First-principles data

| crystal | space group | system | experimental value | functional | remark | result |
|---|---|---|---|---|---|---|
| Pd2Co | #139 | - | - | PBEsol | - | lowest optical phonon at the zone centre (negative if imaginary) 130.6 cm⁻¹ |
| In3Al2P5 | Cm | (010) surface, 4.0 Å film | In3Al2P5 (alloy, P63mc): band gap = 2.23 eV (nanostructure, 300 K, photoluminescence) | HSEsol | - | calculated band gap 2.66 eV |
| Ba6Ni5O15 | R32 | - | a = 9.889, c = 12.867 Å | r2SCAN | - | lattice constant a 9.929 Å; lattice constant c 12.74 Å |
| Mo13Nb2Ta | #123 | - | - | r2SCAN | - | density 10.47 g/cm³; mean distance to the nearest neighbour 2.741 Å; lattice constant a 6.349 Å; lattice constant c 6.348 Å; mean distance from Nb to its 8 nearest neighbours 2.753 Å; mean distance from Ta to its 8 nearest neighbours 2.756 Å |
| In4Au3Sb2 | #71 | (100) facet, 9.3 Å slab | - | HISS | doubtful | work function 4.29 eV |
| VZr4CN4 | #107 | (110) facet, 9.0 Å slab | - | SevenNet-l3i5 (machine-learned potential) | - | surface energy 1.06 J/m2 |
| Al2CaSiO6 | #9 | Cd_Al center (4-fold site), substitution level 1/8 | - | PBEsol | - | net spin moment of the cell 1 μB; largest spin moment on one atom 0.322 μB |
| BaMgBiF | P4/nmm | (100) surface, 7.0 Å film | - | HISS+SOC | - | ionization energy 3.39 eV |